TiMo3B4 (#25) | r2SCAN | electron-phonon coupling constant λ 0.449 | electrons' mean free path at 300 K 6.995 nm
CuAgSe4O10 (#2) | PBEsol+DMFT | largest lasting moment of a d shell in the paramagnet 0.764 μB | largest instantaneous moment of a d shell 0.930 μB
BaMoF6 (R-3) | LDA+SOC | net moment 0.25 μB/atom
chalcopyrite AgGaS2 | PBE0 | calculated smallest direct gap 2.925 eV; vs lab value: band gap 2.64 eV (chalcopyrite, 298 K, direct)
RbLi2P (R-3m) | WC | lowest optical phonon at the zone centre (negative if imaginary) 55.19 cm⁻¹
Sc2Pb (#194) | vdW-DF | volume 24.7 Å³/atom
AgFe2IO6 (#146) | PBEsol (remark: without LO-TO splitting) | top optical phonon 617 cm-1
Pb3Hf2SnO9 (#156) | HSE06 | volume 14.2 Å³/atom
ZrSn2S2Se4 (#156) | HSE06+D3(BJ) | calculated smallest direct gap 1.530 eV | hole mass (harmonic mean over directions) 0.740 m_e | shear modulus (Hill average) 26.74 GPa | Young's modulus (Hill average) 66.19 GPa | elastic constant C11 131.1 GPa | elastic constant C12 32.16 GPa
Ba2Sb2O7 (#74), in the unit cell of Sr2Sb2O7 | MACE-MPA-0 (machine-learned potential) | lowest optical phonon at the zone centre (negative if imaginary) 49.25 cm⁻¹
MnPSe4 (#2) | r2SCAN+rVV10 | volume 21.3 Å³/atom
Ti2NbCuAl4 (#47) | SevenNet-0 (machine-learned potential) (remark: without LO-TO splitting) | top optical phonon 298 cm-1
K2AgSb (#63), -2.25% [100] uniaxial strain, lateral dimensions fixed | PBEsol (remark: doubtful) | mean electronic relative permittivity 7.598 | long-wavelength refractive index (mean over directions) 2.756
MgCdHg2Se4 (I-42m), -1.6% uniaxial strain along [100] | PBE0 (remark: without LO-TO splitting) | top optical phonon 273 cm-1
TlGa2AlAs4 (#121) | HSE06 | energy of formation -0.36 eV/atom
LiAlS2 (P63/mmc) | r2SCAN | density 2.089 g/cm³ | mean distance to the nearest neighbour 2.296 Å | lattice constant a 3.563 Å | lattice constant c 14.18 Å | mean distance from the Li site to its 2 nearest neighbours 2.251 Å
sylvanite AuAgTe4 | PBEsol | bulk modulus 37 GPa; vs lab value: bulk modulus 41.1 GPa (low-pressure monoclinic P2/c, single crystal, 300 K, high-pressure XRD)
ZrMoSn2S8 (#12) | HSE12s+SOC (remark: doubtful) | calculated band gap 0.38 eV
NaLaSn2O6 (#146) | WC | volume 13.2 Å³/atom
ordered In0.6Ga0.4P0.6As0.4 (#44), (001)-plane biaxial strain: -1% | HISS | calculated band gap 1.68 eV
TiSTe (#187), in the unit cell of MoSTe | HISS | calculated band gap 0.00 eV
InPO2S2 (P1) | SevenNet-0 (machine-learned potential) | lowest optical phonon at the zone centre (negative if imaginary) 70.06 cm⁻¹
TiRh4 (#139) | PBEsol | energy of formation -0.27 eV/atom
zircon-type YVO4, +1.5% [001] uniaxial strain, lateral dimensions fixed | PBEsol | energy relative to the unstrained cell 2.538 meV/atom | uniaxial stress, positive in tension 4.437 GPa